First-principles data

Task: estimate the DFT-PBEsol result for the (110) surface of B2 CoAl in Pm-3m (10.0 Å film).
Answer: workfunction 4.96 eV

Task: estimate the DFT-PBEsol result for In4Al2PAs5 in Cm.
Answer: hole effective mass (harmonic mean over directions) 0.078 m₀

Task: estimate the PBE+D3(BJ) result for ordered In$_{0.5}$Ga$_{0.5}$Te in R-3m, rhombohedral.
Answer: mean density of states in a window of roughly ±0.4 eV centred on E$_F$ 0.420 states/eV per atom

Task: estimate the PBE+D4 result for Ga1 In1 N1 Sb1(11-20) in P3m1, trigonal (5.8 Å film) (remark: doubtful).
Answer: mean density of states in a window of roughly ±0.2 eV centred on E$_F$ 0.074 states/eV per atom

Q: What does MACE-MPA-0 (machine-learned potential) give for the (001) surface of Sr2AgO4 in I4/mmm (18.7 Å film)?
A: The γ$_{surf}$ is 0.62 J/m^2.

Q: What does DFT-PBEsol give for Au2 Nb3(001) in I4/mmm, tetragonal (15.1 Å film)?
A: The theoretical E$_{gap}$ is 0.00 eV.

Task: estimate the DFT-PBEsol result for Hg1 Mg1 Se1 Te1(11-20) in R3m, rhombohedral (8.9 Å film).
Answer: ionization potential (IP) 5.50 eV

Q: What does DFT (LDA) give for an arsenic atom occupying a sulfur lattice site (AsS) (next to 3 Mo) in Mo1 S2 Se2 Ti1 in P3m1, trigonal (25% As)?
A: The mean density of states in a window of roughly ±0.4 eV centred on E$_F$ is 0.488 states/eV per atom.

Q: What does DFT (LDA) give for a nanosheet of I4 Ni1 Pb1 in C2/m, monoclinic (1 layer)?
A: The theoretical E$_{gap}$ is 0.43 eV.

Task: estimate the PBE+D3(BJ) result for a lanthanum atom occupying a scandium lattice site (LaSc) in Ag1 P2 S6 Sc1 in P-31c, trigonal (1 in 4).
Answer: substitution energy -0.25 eV

Task: estimate the DFT-PBE result for neutral silicon on the tin site (SiSn) in Ge1 N8 Si3 Sn2 in Imm2, orthorhombic (28-atom cell).
Answer: average outward displacement of the defect's nearest neighbors -0.172 Å and maximum change in position of a host atom 0.185 Å

Task: estimate the PBE+D3(BJ) result for ordered In$_{0.5}$Ga$_{0.5}$Se in R3m, rhombohedral (remark: without LO-TO splitting).
Answer: ω$_{max}$(Γ) 263 cm-1

Task: estimate the DFT-PBEsol result for VNbO4 in Pmma.
Answer: mean density of states in a window of roughly ±0.4 eV centred on E$_F$ 0.337 states/eV per atom, degree of spin polarisation around E$_F$ 65.50 % and highest spin magnetic moment among all atomic sites 1.149 Bohr magnetons

Q: What does PBE+D3(BJ) give for Se4 Sn1 Zr1 in C2/m, monoclinic?
A: The a-axis lattice constant is 13.59 Å, the b is 3.770 Å, the cell parameter along the c axis is 6.696 Å, the crystal density is 5.773 g/cm^3, the mean nearest-neighbour (NN) spacing is 2.701 Å and the cell angle beta (conventional cell) is 118.1 deg.

Q: What does DFT-PBEsol give for a (001)-oriented film of titanium disilicide (about 8 Å thick, with Nb for the outermost Ti)?
A: The workfunction is 4.07 eV.

Task: estimate the rev-vdW-DF2 result for a neutral vacant ruthenium site (VRu) in Al4 Cu1 Ru1 in R-3m, rhombohedral (24-atom cell, from the pure elements) (remark: doubtful: it includes the strain energy of another functional's geometry).
Answer: formation energy 1.58 eV

Q: What does DFT-r2SCAN give for Al2InB3SbAs5 in Cm?
A: The V/N is 19.8 Å³ per atom.

Task: estimate the HSE06@PBE result for PbCdSeTe in R3m.
Answer: theoretical E$_{gap}$ 0.50 eV

Q: What does DFT (LDA) give for the (010) surface of ScCu3In2O6 in C2/m (9.8 Å film) (remark: doubtful: it includes the strain energy of another functional's geometry)?
A: The γ$_{surf}$ is 1.10 J/m^2.

Q: What does DFT-r2SCAN give for As2 Ca1 Co2 in I4/mmm, tetragonal?
A: The mean density of states in a window of roughly ±0.4 eV centred on E$_F$ is 0.496 states/eV per atom, the degree of spin polarisation around E$_F$ is 8.67 % and the highest spin magnetic moment among all atomic sites is 0.808 Bohr magnetons.
As measured, As2 Ca1 Co2 (I4/mmm) has an ordered moment of 0.37 μB (for Co, 10 K, saturation magnetisation).

Task: estimate the rev-vdW-DF2 result for a nanosheet of brucite-type H$_2$MnO$_2$ (3 layers) (remark: not the ground state).
Answer: vertical height h between the lowest and highest atoms 13.38 Å and average layer spacing d$_{avg}$ 4.646 Å

Q: What does DFT-PBE give for Pb substituting for Sb in Y2Pt2BiSb in R3m (1 in 4)?
A: The a-axis lattice constant is 4.735 Å, the average distance from the impurity site to the 4 nearest atoms is 2.918 Å and the lattice volume change on a per-atom basis is 0.812 %.

Q: What does rVV10 give for an aluminum atom occupying a tin lattice site (AlSn) in Sb2 Se2 Sn1 Te2 in R3m, rhombohedral (1 in 4)?
A: The theoretical max. energy gap near E$_F$ is 0.314 eV and the theoretical gap between the highest occupied and lowest unoccupied levels is 0.000 eV.

Q: What does DFT-PBE give for a tantalum atom occupying a niobium lattice site (TaNb) in Bi1 K2 Nb1 O6 in Fm-3m, cubic (1 in 4)?
A: The substitution energy is -0.54 eV.